| Compound | Space group | Case | Theory | Remark | Result | lab value |
|---|---|---|---|---|---|---|
| tetragonal TiRu2Ta | P4/mmm, no. 123 | - | r2SCAN | - | lowest optical phonon at the zone centre (negative if imaginary) 128.5 cm⁻¹; resistivity from phonons at 300 K (in the basal plane) 37.27 μΩ cm; resistivity from phonons at 300 K (along c) 35.51 μΩ cm; electron-phonon coupling constant λ 0.762; electrons' mean free path at 300 K 4.034 nm | - |
| rock-salt RbBr | Fm-3m | - | LDA | - | shear modulus (Hill average) 8.19 GPa; Young's modulus (Hill average) 21.42 GPa; elastic constant C11 46.62 GPa; elastic constant C12 4.57 GPa; elastic constant C44 3.82 GPa; highest zone-centre vibration of the computed cell 105.5 cm⁻¹ | shear modulus = 6.5 GPa (298 K, Hill average of single-crystal elastic constants, ultrasonic), Young's modulus = 16.71 GPa (NaCl structure, polycrystal, 298 K, Voigt-Reuss-Hill average of single-crystal constants, from single-crystal elastic constants), C11 = 31.6 GPa (NaCl structure, 298 K, adiabatic), C12 = 4.74 GPa (NaCl structure, single crystal, 4.2 K, adiabatic), C44 = 3.88 GPa (single crystal, 300 K) |
| CaCN2 | R-3m | - | HSE06@PBE | - | calculated band gap 4.86 eV | - |
| trigonal CdSnSeTe | P3m1, no. 156 | - | HSEsol | - | calculated band gap 0.00 eV | - |
| AlBNAs | R3m | at 2 GPa | PET-OMat-S (machine-learned potential) | - | volume 12.5 Å³ per atom | - |
| cubic ZrRuSi | F-43m, no. 216 | - | PBEsol | - | energy of formation -0.41 eV per atom | - |
| zinc-blende BP | F-43m | +3% biaxial strain in the (001) plane | PBEsol | - | volume 12.1 Å³ per atom | unstrained BP (F-43m): volume = 11.77 Å³/atom (diffraction) |
| LaYNb2O8 | C2 | - | PET-OMAD-S (machine-learned potential) | - | bulk modulus 131 GPa | - |
| tetragonal NbRh | P4/mmm, no. 123 | - | PBE | - | density of states within about 0.2 eV of the Fermi level 0.808 states/eV per atom; mean Fermi velocity 6.205 10⁵ m/s; Drude plasma energy (mean over directions) 7.710 eV; Drude plasma energy (in the basal plane) 7.659 eV; Drude plasma energy (along c) 7.812 eV; resistivity times mean free path, ρλ (mean over directions) 5.632 10⁻¹⁶ Ω m² | - |
| zinc-blende CdS | F-43m | -1.5% biaxial strain in the (111) plane | PBEsol on HSE06 bands + SOC | - | electron mobility at 300 K (mean over directions) 389.1 cm²/(V s); electron mobility at 300 K (in the strained plane, on average) 377.6 cm²/(V s); electron mobility at 300 K (normal to the strained plane) 412.2 cm²/(V s); hole mobility at 300 K (mean over directions) 34.65 cm²/(V s); hole mobility at 300 K (in the strained plane, on average) 41.58 cm²/(V s); hole mobility at 300 K (normal to the strained plane) 20.79 cm²/(V s) | unstrained CdS (sphalerite, F-43m): electron mobility = 20 cm²/(V s); unstrained CdS (wurtzite, P63mc): hole mobility = 50 cm²/(V s) (300 K) |
| NbIr3 | Pm-3m | - | PBE | - | density of states within about 0.4 eV of the Fermi level 0.438 states/eV per atom | - |
| tetragonal PbTiS3 | P4mm, no. 99 | - | rSCAN | doubtful: it includes the strain energy of another functional's geometry | energy of formation -1.06 eV per atom | - |
| LiO3Br | R3m | - | PBE+D3(BJ) | doubtful: it includes the strain energy of another functional's geometry | energy of formation -0.60 eV per atom | LiO3Br (phase not stated): formation enthalpy = -356.4 kJ/mol, or -0.7388 eV/atom (single crystal, 298 K) |
| cubic antiperovskite K3AuO | - | (001)-plane biaxial strain: -0.5% | PBEsol+D3 | doubtful | hole mass (harmonic mean over directions) 1.797 m_e | - |
| rhombohedral TlBiS2 | R-3m, no. 166 | - | LAK | - | calculated band gap 1.22 eV | band gap = 0.4 eV |
| MoSi2-type Ti2Pd | I4/mmm, no. 139 | (001)-plane biaxial strain: +0.75% | PBEsol | without LO-TO splitting | top optical phonon 314 cm⁻¹ | - |